Calculations on orthorhombic germanium(II) sulfide (biaxially strained by +2% in the (100) plane) with PBE+D2 yield a calculated energy gap of 1.36 eV. As measured, unstrained GeS (orthorhombic layered, Pnma) has a band gap of 1.69 eV (80 K, optical absorption).
Calculations on cubic strontium titanium oxide in Pm-3m, No. 221 (biaxially strained by -1.6% in the (001) plane) with PBE0 yield a calculated energy gap of 4.09 eV. In experiments on unstrained SrTiO3 (cubic perovskite, Pm-3m), the band gap is 3.3 eV (indirect, approximate).
Calculations on Au3FeZr2 in R-3m, No. 166 with DFT (PBEsol) (remark: doubtful) yield a calculated energy gap of 0.00 eV.
With rev-vdW-DF2, we obtain for Al3Rh in Pm-3m, No. 221 (-2% axial strain in the [111] direction) a calculated energy gap of 0.00 eV.